Calculated properties

Within HSE06 hybrid DFT, 1T-Li$_2$MnO$_2$ is found to have a calculated energy gap of 4.33 eV.
rhombohedral Ta$_3$V$_3$IrAu (space group R3, rhombohedral) was studied in r2SCAN meta-GGA, where its enthalpy of formation equals -0.29 eV per atom.
Within r2SCAN+U, tetragonal CaPrCoO$_4$ (space group I4mm, tetragonal) is found to have a shear modulus of 101 GPa and an E of 255 GPa.
Within r2SCAN+rVV10, tetragonal Sr$_3$SnSe$_4$ (space group P4/mmm, tetragonal) is found to have a V/N of 29.6 Å3/atom.
Within r2SCAN meta-GGA, monoclinic MgMn$_5$As$_4$ (space group Cm, monoclinic) is found to have a V/N of 21.2 Å3/atom.
Mn2VO4 (space group Cmc21) was studied in r2SCAN meta-GGA, where its calculated minimum direct energy gap equals 0.44 eV.
monoclinic CoFeO$_2$(OH)$_2$ (space group P2$_1$/c, monoclinic) was studied in r2SCAN+U, where its calculated minimum direct energy gap equals 1.99 eV.
tetragonal Nb$_2$IrB$_2$ (space group P4/mnc, tetragonal) was studied in DFT (PBE), where its V/N equals 12.1 Å3/atom.
tetragonal YSbTe (space group P4/nmm, tetragonal) was studied in DFT (PBE), where its calculated energy gap equals 0.00 eV.
NaSrBi (space group P-62m) was studied in HSEsol, where its calculated minimum direct energy gap equals 0.79 eV, its mass density equals 5.43 g/cm³ and its E$_{hull}$ (compound itself excluded from the hull) equals -70 meV per atom.
Within r2SCAN meta-GGA, rhombohedral UTeO$_6$ (space group R$\bar{3}$, rhombohedral) is found to have a V/N of 14.5 Å3/atom.
Within vdW-DF-cx, orthorhombic SnSe (space group Pnma, orthorhombic) is found to have a mass density of 6.31 g/cm³ and an E$_{hull}$ (compound itself excluded from the hull) of -88 meV per atom. Measurements on it find a density of 6.13 g/cm³.
orthorhombic SrCa$_2$SiH$_2$ (space group Pnma, orthorhombic) was studied in DD-r2SCANH with spin-orbit coupling, where its calculated energy gap equals 1.13 eV.
trigonal InZrSe$_3$ (space group P$\bar{3}$m1, trigonal) was studied in HSE06 hybrid DFT, where its calculated energy gap equals 1.02 eV.
Within r2SCAN meta-GGA, monoclinic Co$_4$NiPt (space group C2/m, monoclinic) is found to have a calculated energy gap of 0.00 eV.
Within r2SCAN meta-GGA, monoclinic CaTiGeO$_5$ (space group C2/c, monoclinic) is found to have a shear modulus of 37 GPa and an E of 101 GPa.
tetragonal Tl$_2$HgTe$_4$ (space group I$\bar{4}$2d, tetragonal) was studied in r2SCAN+rVV10, where its mass density equals 7.54 g/cm³, its cohesive energy per atom equals 2.37 eV per atom and its DOS(E$_F$) equals 0.02 per eV per atom.
orthorhombic Fe$_2$ClF$_5$ (space group Imm2, orthorhombic) was studied in r2SCAN+rVV10, where its largest site-resolved magnetic moment equals 3.92 Bohr magnetons, its magnetisation μ$_{0M}$ equals 0.00 T and its energy of the lowest non-ferromagnetic order relative to the ferromagnetic state equals -185 meV per magnetic atom.
Fe6Co7 (space group R-3m) was studied in DFT (PBE), where its enthalpy of formation equals 0.06 eV per atom.
Within r2SCAN meta-GGA, orthorhombic La$_5$Al$_8$ (space group Immm, orthorhombic) is found to have a V/N of 27.1 Å3/atom.
Within r2SCAN meta-GGA, orthorhombic Y$_{12}$Ni$_4$Cu$_3$ (space group Immm, orthorhombic) is found to have a net spin moment of 0.00 μB per atom.
Within HSE06 hybrid DFT, orthorhombic KTaS$_3$ (space group Pna2$_1$, orthorhombic) is found to have a calculated minimum direct energy gap of 0.78 eV.
Within r2SCAN meta-GGA, orthorhombic Gd$_6$PdZn$_3$ (space group Immm, orthorhombic) is found to have a net spin moment of 4.94 μB per atom.
Within HSE06 hybrid DFT, hexagonal MoTe$_2$ (space group P$\bar{6}$m2, hexagonal) is found to have a calculated minimum direct energy gap of 1.48 eV. Experimentally, MoTe2 (P63/mmc) has a smallest direct gap of 1.06 eV (roughly, as the A exciton's energy, at an unstated temperature, by spectroscopic ellipsometry, on exfoliated multilayer flakes).